According to HSE06, Se substituting for O (3-fold site) in Ca4Al6O13 (space group I-43m) (1 in 26) has a cell length a of 8.869 angstrom, a ⟨d⟩ from the doped site to its 2 NNs of 2.347 angstrom and a volume change per atom of 2.340 %.

According to r²SCAN, Ba2Pt3AuGa4 (space group #115) has a cell length a of 4.567 angstrom and a length of lattice vector c of 10.29 angstrom.

At the r²SCAN+D3(BJ) level, NbSe2 (space group P63/mmc) shows a cell length a of 3.471 angstrom and a length of lattice vector c of 24.98 angstrom. Experiment gives NbSe2 (P63/mmc) a = 3.44, c = 25.24 Å (4H, phase reported at Nb excess x 0.05-0.17).

According to r²SCAN, Pb substituting for In (next to 3 As and 1 Sb) in In2Al6AsSb7 (space group #156) (1 in every 6 substituted) has a cell length a of 4.395 angstrom, a length of lattice vector c of 28.93 angstrom, a ⟨d⟩ from the doped site to its 4 NNs of 2.878 angstrom and a volume change per atom of 0.850 %.

At the r²SCAN level, NiAgAl3 (space group #160) shows a cell length a of 2.830 angstrom and a length of lattice vector c of 32.22 angstrom.

According to r²SCAN, Ca substituting for Ba (9-fold site) in Ba3Hf2O7 (space group #139) (1 in every 6 substituted) has a cell length a of 4.151 angstrom, a length of lattice vector c of 21.43 angstrom and a volume change per atom of -2.061 %.

At the r²SCAN+rVV10 level, Sb substituting for S (site 3 of 3) in W3MoS3Te5 (space group #1) (1 in every 6 substituted) shows a cell length a of 3.424 angstrom, a lattice parameter b of 5.925 angstrom, a length of lattice vector c of 14.22 angstrom, a ⟨d⟩ from the doped site to its 3 NNs of 2.736 angstrom and a volume change per atom of 1.852 %.

At the GGA-PBEsol level, GdTl9Te6 (space group #87) shows a cell length a of 8.782 angstrom and a length of lattice vector c of 13.02 angstrom. Experiment gives it a = 8.87, c = 13.066 Å (295 K, powder X-ray diffraction).